Benchmark for RbPb(CO3)F (P-6m2)

Band gap: calculated: HSE 4.45 eV; r²SCAN 3.74 eV; DD-r²SCANH with spin-orbit coupling 5.49 eV; r²SCAN0 5.49 eV | expt.: 4.1 eV (powder, 295 K, diffuse reflectance absorption edge)